DFT-HSE06 gives the (100) surface of MgZn3O4 (I4/mmm) (4.3 Å film) a theoretical electronic band gap of 2.7 eV. Experimentally, Mg0.25Zn0.75O (alloy, wurtzite, P63mc) has a band gap of 3.8 eV (film, 300 K, optical absorption).

WC gives Ti2TaSn (P4/mmm) a theoretical electronic band gap of 0.0 eV.

DFT-r2SCAN predicts that ordered Cd0.8Hg0.2S0.8Se0.2 (Cm) has a theoretical electronic band gap of 0.9 eV.

DFT-HSE06 predicts that the (001) surface of PbPo (Fm-3m) (6.6 Å film) has a theoretical electronic band gap of 1.3 eV.

HSEsol gives the (10-10) face of Y-Zr-Ir compound Y2ZrIr3 (P6_3/mmc) (slab thickness = 4.9 Å) a theoretical electronic band gap of 0.0 eV.

DFT-HSE06 predicts that the (010) face of Mn-Ir compound MnIr5 (Cmmm) (slab thickness = 22.7 Å) has a theoretical electronic band gap of 0.0 eV.

DFT-HSE06 gives Ga4NP2Sb (P3m1) a theoretical electronic band gap of 0.0 eV.

DFT-HSE06 gives a (100)-oriented Cs3H2F surface (I4/mmm) (slab thickness = 10.8 Å) a theoretical electronic band gap of 2.6 eV.

TPSS predicts that the silver cadmium gallium oxide AgCd2GaO4 (Aem2) has a theoretical electronic band gap of 0.0 eV.

DFT-HSE06 predicts that the indium gold antimonide InAu2Sb (Cm) has a theoretical electronic band gap of 0.0 eV.

DFT-HSE06 predicts that a thin (110)-oriented layer of Ti-Ta-Bi compound Ti2TaBi (ca. 12 Å thick) has a theoretical electronic band gap of 0.0 eV.

DFT-HSE06 predicts that the (001) face of lanthanum iron silicide LaFeSi2 (Cmcm) (slab thickness = 4.0 Å) has a theoretical electronic band gap of 0.0 eV.

DFT-HSE06 predicts that the (110) face of tantalum niobium carbide Ta3NbC (C2/m) (slab thickness = 12.5 Å) has a theoretical electronic band gap of 0.0 eV.

DFT-HSE06 gives the Sr-Ni compound Sr2Ni3 (Immm) a theoretical electronic band gap of 0.0 eV.

DFT-PBEsol gives the (10-10) surface of Ti3Co2Cu (P-3m1) (10.9 Å film) a theoretical electronic band gap of 0.0 eV.

DFT-HSE06 gives the (11-20) surface of La2ZnPtO6 (R-3) (11.4 Å film) a theoretical electronic band gap of 2.2 eV.